Computed values

PET-OMat-S (machine-learned potential) run on WSnTe₈ (P422, No. 89) finished: formation energy = 0.05 eV per atom
DFT (PBEsol) run on Sb2Se3, sheet finished: hole mass (harmonic mean over directions) = 0.540 m_e
DFT (PBE) run on ordered W₀.₅Mo₀.₅Te₂, isolated sheet finished: lattice constant a = 3.548 Å, lattice constant b = 6.145 Å, mean distance to the nearest neighbour = 2.731 Å, height between the outermost atoms = 3.618 Å
DFT (LDA) run on phosphorus(III) bromide (P6₃, No. 173) (remark: doubtful: it includes the strain energy of another functional's geometry) finished: formation energy = -0.62 eV per atom
PET-OMat-S (machine-learned potential) run on TlFe₃Te₃ (P6₃/m, No. 176), uniaxial strain ∥ [0001]: +2% finished: volume = 24.5 Å³ per atom [experimental value: unstrained TlFe3Te3 (P63/m): volume 22.84 Å³/atom (diffraction)]
hybrid DFT (HSE06) run on titania (P3₂21, No. 154), uniaxial strain ∥ [11̄00]: -0.8% finished: calculated smallest direct gap = 5.140 eV [experimental value: unstrained TiO2 (anatase, I41/amd): smallest direct gap 3.5 eV]
DFT (r2SCAN) run on ordered Ba₀.₅Sr₀.₅TiO₃ (Pm, No. 6) finished: calculated smallest direct gap = 2.781 eV [experimental value: Ba0.5Sr0.5TiO3 (alloy, Pm-3m): smallest direct gap 3.96 eV (film, optical transmittance)]
HSE06@PBE run on ordered Ge₂.₅Si₀.₅N₄ (I4̄, No. 82), (001) in-plane biaxial strain of -1.5% finished: calculated band gap = 3.59 eV
DFT (PBEsol) run on PbSi₂CGe₂ (P3m1, No. 156) finished: volume = 18.3 Å³ per atom
optB86b-vdW run on monoclinic aluminium niobate, (100) in-plane biaxial strain of +4.5% (remark: doubtful) finished: mean electron effective mass = 1.36 electron masses
rev-vdW-DF2 run on WMoSeSTe2 (P3m1), +4.5% biaxial strain in the (0001) plane finished: mean in-plane stress, positive in tension = 7.383 GPa
DFT (r2SCAN) run on B2NP (P3m1), +1% uniaxial strain along [0001] finished: calculated smallest direct gap = 1.095 eV
vdW-DF run on Al₃ScO₆ (R3, No. 146) finished: mean electron effective mass = 2.84 electron masses
DFT (r2SCAN) run on TaRuCuCo (Pmmm), at 7.5 GPa finished: calculated band gap = 0.00 eV
LAK run on Ti₂CGe MAX phase, uniaxial strain ∥ [0001]: -0.75% (remark: doubtful: it includes the strain energy of another functional's geometry) finished: energy relative to the unstrained cell = 2.357 meV/atom
DFT (r2SCAN) run on ZrTiSi4 (Amm2), +2.4% biaxial strain in the (001) plane, other dimensions held finished: calculated band gap = 0.00 eV